## hexagonal La$_{3}$ScGe$_{3}$ (P$\bar{6}$m2), at 1.5 GPa
SevenNet-l3i5 (machine-learned potential) results
remark: doubtful: it relaxed to a cell whose proportions differ from the given one's by over 8%
average volume per atom: 27.2 Å³ per atom

## MoNI (P-6m2), at 1.5 GPa
DFT (LDA) results
average volume per atom: 15.3 Å³ per atom

## monoclinic Li$_{5}$Fe$_{2}$Ir$_{2}$O$_{10}$ (C2)
PBE+U results
average volume per atom: 10.0 Å³ per atom

## TaTiWC3 (I4mm)
PET-OMat-S (machine-learned potential) results
average volume per atom: 10.7 Å³ per atom

## orthorhombic CaPbSn$_{2}$O$_{6}$ (Amm2)
MACE-MPA-0 (machine-learned potential) results
average volume per atom: 13.6 Å³ per atom

## orthorhombic LiC (Immm), +3% biaxial strain in the (010) plane
PBEsol+D3(BJ) results
average volume per atom: 11.5 Å³ per atom
measured: unstrained LiC (Immm): volume 11.99 Å³/atom (diffraction)

## orthorhombic MgCdHg$_{3}$Se$_{5}$ (Imm2)
DFT (LDA) results
average volume per atom: 27.5 Å³ per atom

## trigonal Sr$_{3}$Zr$_{2}$NbO$_{9}$ (P$\bar{3}$m1), +0.75% uniaxial strain along [11-20]
PET-OMat-S (machine-learned potential) results
average volume per atom: 14.3 Å³ per atom